r2SCAN+U run on NiSb2O6 (P42/mnm) finished: formation energy per atom = -1.62 eV/atom
r2SCAN+rVV10 run on Sr2NdO3 (Immm) finished: formation energy per atom = -3.00 eV/atom
rev-vdW-DF2 run on rhombohedral Sb (R-3m) finished: formation energy per atom = 0.00 eV/atom; vs lab value: Sb (amorphous, IV explosive): formation enthalpy = 2.54 kcal/mol (298 K)
HSEsol run on HgCsBSe₃ (#63) finished: formation energy per atom = -0.54 eV/atom
r²SCAN run on Li3UO3N (C2/m) finished: formation energy per atom = -2.33 eV/atom
r2SCAN+U run on RhCrBi₂O₆ (#146) finished: formation energy per atom = -1.49 eV/atom
r²SCAN run on Cd₃Ag (#225) finished: formation energy per atom = 0.01 eV/atom; vs lab value: Cd3Ag (P63/mmc): formation enthalpy = -20 kJ/mol (298 K)
r²SCAN run on LiAg2SbSeS3 (P1) finished: formation energy per atom = -0.44 eV/atom
r2SCAN+rVV10 run on YCa₂S₃ (#164) finished: formation energy per atom = -2.42 eV/atom
r²SCAN run on Lu₂Tm₂Ba₃O₉ (#146) finished: formation energy per atom = -3.53 eV/atom
r²SCAN run on Zr₃MgO (#63) finished: formation energy per atom = -1.13 eV/atom
r2SCAN+rVV10 run on HfFeTe (#216) finished: formation energy per atom = -0.37 eV/atom
r²SCAN run on Li2In3Ge3 (R-3m) finished: formation energy per atom = -0.20 eV/atom
r2SCANh run on Ta₃Ga₂InN₈ (#212), spin-paired calculation finished: formation energy per atom = -0.80 eV/atom
r²SCAN run on K5AlO4 (Pbca) finished: formation energy per atom = -1.85 eV/atom
r²SCAN run on Ti₆LiN₇ (#148) finished: formation energy per atom = -1.85 eV/atom
r²SCAN run on V₂Nb₄B₆C₃ (#12) finished: formation energy per atom = -0.64 eV/atom
r²SCAN run on PtMg₂H (#140) finished: formation energy per atom = -0.54 eV/atom
r²SCAN run on Zn₁₃La (#226) finished: formation energy per atom = -0.25 eV/atom; vs lab value: formation enthalpy = -277.2 kJ/mol (powder, 298 K, solution calorimetry in liquid tin)
r²SCAN run on RbPbNb3MoO12 (Cm) finished: formation energy per atom = -2.47 eV/atom
GGA-PBEsol run on NiLi₂Si (#216) finished: formation energy per atom = -0.38 eV/atom
r²SCAN run on Sn₄PrLa₃O₁₄ (#166) finished: formation energy per atom = -2.80 eV/atom
r2SCANh run on LiNbB₂O₆ (#148) finished: formation energy per atom = -2.65 eV/atom
r2SCANh run on ordered KTa₀.₂₅Nb₀.₇₅O₂F₂ (#13) finished: formation energy per atom = -3.16 eV/atom